At the DFT (r2SCAN) level, Al6Pb4O12Te (I-43m) shows a compression modulus of 93 GPa.

At the DFT (r2SCAN) level, Fe5Ta3HfSb4 (R3m) shows a density of 11.35 g/cm^3, an energy relative to competing phases of 120 meV atom⁻¹, a cohesive energy of 5.01 eV atom⁻¹ and a N(EF) of 0.44 per eV per atom.

According to DFT (r2SCAN), Be2PtPd (Fm-3m) has a density of 11.81 g/cm^3, an energy relative to competing phases of -8 meV atom⁻¹, a cohesive energy of 5.03 eV atom⁻¹ and a N(EF) of 0.33 per eV per atom.

According to Boltzmann equation in r2SCAN+U, Ni5O8 (R-3m) (temperature: 300) has a mean phonon Γ/ω (r2SCAN+U, 300 K) of 0.7 % and a relative contribution of phonon coherences to the lattice thermal conductivity at 300 K (BTE, r2SCAN+U) of 1.09 %.

At the DFT (r2SCAN) level, the (1 0 0) surface plane of W2TaCsN6 (I41/a) shows a surface energy of 0.74 J/m².

According to DFT (r2SCAN), Pd2Fe3 (I4/mmm) has a total magnetic moment per atom of 1.98 μ_B/atom.

According to DFT (r2SCAN), BiSnPSe (R3m) has a modulus of elasticity in shear of 25 GPa and a tensile modulus of 63 GPa.

Experiment gives Sc2O3 (Ia-3) a density of 3.85 g/cm³ (cubic) and a cohesive energy of 7.03 eV per atom (with the zero-point motion left in, extrapolated to 0 K, from enthalpies of formation and atomisation). At the DFT (r2SCAN) level, cubic Sc2O3 (Ia-3) shows a density of 3.85 g/cm^3, an energy relative to competing phases of -898 meV atom⁻¹ and a cohesive energy of 7.17 eV atom⁻¹.